DFT results

Crystal  Space group  Case  Functional  Remark  Result  experimental value
Y2MgMoO6  Pmmn  -  DFT (r2SCAN)  -  computed E_gap 0.00 eV  -
CrTh2N4  I4/mmm  (110) surface, no spin  DFT-PBEsol  -  surface energy 1.59 J m-2  -
Cu₂CSe₃  P1, #1  -  r2SCAN+rVV10  -  density 5.39 g cm⁻³; formation energy with respect to competing phases 83 meV atom⁻¹; cohesion energy 4.07 eV per atom; DOS at the Fermi level 0.32 per eV per atom  -
(O₂)₆Al₁₂(F₂)F₄₆  P1̄, #2  -  r2SCAN+rVV10  the magnetic order is undecided  magnetic moment per atom 0.00 μB per atom  -
Mn₂Os₂O₇  I4₁22, #98  -  r2SCAN+U  -  magnetic moment per atom 0.00 μB per atom  -
LaSnTaO₆  P2₁/c, #14  -  r2SCAN+rVV10  -  computed min. direct gap 3.55 eV  -
TiIrF5  C2/m  -  r2SCAN+U  the magnetic order is undecided  magnetic moment per atom 0.07 μB per atom  -
RbBa5Nb2Te10  I422  -  DFT (r2SCAN)  -  atomic volume 39.0 Å3/atom  -
Sc4ZrN2  C2/m  -  DFT (r2SCAN)  -  maximum local magnetic moment 0.33 μB; energy change from FM to the most stable non-FM ordering -6 meV per magnetic atom  -
Ca₂NiAg  Pnma, #62  -  DFT (r2SCAN)  the magnetic order is undecided  maximum local magnetic moment 0.20 μB; μ_0M_s 0.03 T; abs((N_↑ − N_↓)/(N_↑ + N_↓)) at EF 15 %; energy change from FM to the most stable non-FM ordering 1 meV per magnetic atom  -
ZnMo2O5  P3m1  -  DFT (r2SCAN)  -  ΔEf -2.00 eV per atom  -
Nb₆Mn₆ZnGaSi₄  P3, #143  (101̄1) surface plane  DFT (r2SCAN)  -  surface energy 2.17 J m-2  -
ZnGa₂S₄  Imma, #74  -  DFT (r2SCAN)  -  density 4.24 g cm⁻³; formation energy with respect to competing phases 161 meV atom⁻¹; cohesion energy 3.44 eV per atom  ZnGa2S4 (phase not stated): density = 3.8 g/cm³ (structure assignment uncertain)
CaPd₅C₃  P1, #1  -  DFT (r2SCAN)  the magnetic order is undecided  magnetic moment per atom 0.02 μB per atom  -
MgAlSb  Cm  -  r2SCAN+rVV10  -  atomic volume 24.7 Å3/atom  -
TiWN2  P63/mmc  -  DFT (r2SCAN)  -  modulus of rigidity 163 GPa; Young's modulus 420 GPa  -
InAlNbTe₅  R3m, #160  -  r2SCAN+rVV10  -  atomic volume 30.2 Å3/atom  -
Cd2AlAsS2  Pmn21  -  r2SCAN+rVV10  -  magnetic moment per atom 0.00 μB per atom  -
SrTiO₂  R3̄, #148  -  r2SCAN+U  -  density 4.91 g cm⁻³; formation energy with respect to competing phases 258 meV atom⁻¹  -
TiTaFe₄SnGe  P4/mmm, #123  -  DFT (r2SCAN)  -  modulus of rigidity 92 GPa; Young's modulus 230 GPa  -
Nb₃Al  P4₂/n, #86  -  DFT (r2SCAN)  -  magnetic moment per atom 0.00 μB per atom  -
MnGa₂Cl₈  Pc, #7  (011) surface plane  r2SCAN+U+rVV10  -  surface energy 0.17 J m-2  -
WMn₂  P6₃/mmc, #194  double counting: fixed, bands: pbesol, kelvin: 600  PBEsol+DMFT at 600 K with a fixed double counting  -  smaller of the magnetic-ion shares of the valence and conduction band edge states in DMFT, taken as 0 when no gap exists or a wide band sets it 0.00 %; DMFT lasting moment m averaged over the Mn sites 0.60 μB  -
Tb₂CuO₄  Cmce, #64  -  r2SCAN+U  -  ΔEf -3.06 eV per atom  -
alpha-WO₃  P4/ncc, #130  -  r2SCAN+rVV10  -  atomic volume 13.3 Å3/atom  volume = 13.74 Å³/atom (diffraction)
FeMoO3  R3c  -  r2SCAN+U  -  atomic volume 11.1 Å3/atom  -
TiFeRh₃ZnGa₂  Pmm2, #25  -  DFT (r2SCAN)  -  magnetic moment per atom 0.00 μB per atom  -
NaInSe₂  R3̄m, #166  -  an optimally tuned hybrid (PBE-based)  -  optimally tuned short-range exact-exchange fraction 27.3 %; spread of the Wannier function used for tuning 2.79 Å²  -
Fe5ZrO8  R3m  -  hybrid DFT (HSE06)  -  computed min. direct gap 1.76 eV  -
BiSc3O6  R-3  -  r2SCAN+rVV10  -  density 5.48 g cm⁻³; formation energy with respect to competing phases 76 meV atom⁻¹; cohesion energy 6.42 eV per atom  -
CoNi₂Zn₂P₂S₂  Amm2, #38  -  r2SCAN+rVV10  the magnetic order is undecided  magnetic moment per atom 0.00 μB per atom  -
Ga2NbO5  P1  -  DFT (r2SCAN)  -  density 5.51 g cm⁻³; formation energy with respect to competing phases 25 meV atom⁻¹; cohesion energy 5.63 eV per atom  -